DFT results

Task: estimate the PBEsol result for rhombohedral Y2Sc3N5 (R-3m, No. 166).
Answer: volume 12 Å³ per atom

Q: What does rev-vdW-DF2 give for monoclinic CrPS4 (C2/m, No. 12) ((001)-plane biaxial strain: -2.25%, cell clamped out of plane)?
A: The calculated band gap is 0.4 eV.
In the lab, unstrained CrPS4 (C2/m) shows an optical gap of 1.4 eV (optical absorption edge).

Task: estimate the PBEsol result for Ge2STe (Cm) (+2.4% uniaxial strain along [100]).
Answer: volume 23 Å³ per atom

Q: What does MACE-MPA-0 (machine-learned potential) give for cubic CsRe2O6 (Fd-3m, No. 227)?
A: The energy of formation is -1.8 eV per atom.

Q: What does rSCAN give for rhombohedral Y2O3 (R-3c, No. 167) (remark: doubtful: it includes the strain energy of another functional's geometry)?
A: The energy of formation is -3.9 eV per atom.
In experiments on Y2O3 (Ia-3), the formation enthalpy is -1905.3 kJ/mol (298 K).

Task: estimate the SevenNet-l3i5 (machine-learned potential) result for PdNi3Si4 (Pm) (+2.4% uniaxial strain along [001]).
Answer: volume 13 Å³ per atom

Task: estimate the r²SCAN result for tetragonal Fe2Co2PtAu3 (P4mm, No. 99).
Answer: calculated band gap 0.0 eV

Q: What does vdW-DF-cx give for rhombohedral SrTi2HfO6 (R32, No. 155)?
A: The net moment is 0.2 μB per atom.

Q: What does WC give for B2 LuAu (Pm-3m) (+3% biaxial strain in the (001) plane, other dimensions held)?
A: The density of states within about 0.2 eV of the Fermi level is 0.499 states/eV per atom, the mean Fermi velocity is 7.028 10⁵ m/s and the mean in-plane stress, positive in tension is 5.887 GPa.

Task: estimate the revTPSS result for MnBi (P63/mmc).
Answer: density of states within about 0.2 eV of the Fermi level 0.472 states/eV per atom, mean Fermi velocity 5.717 10⁵ m/s, spin polarisation near the Fermi level 3.95 % and largest spin moment on one atom 3.395 μB
Measurements on it find an ordered moment of 3.9 μB (for Mn, at 5 K, by neutron diffraction, on a single crystal).

Task: estimate the rigid-ion Morse (force field) result for rhombohedral Zn2ZrGeO6 (R3, No. 146).
Answer: bulk modulus 215 GPa

Task: estimate the rev-vdW-DF2 result for trigonal WSn3S7Se (P3m1, No. 156).
Answer: energy of formation -0.4 eV per atom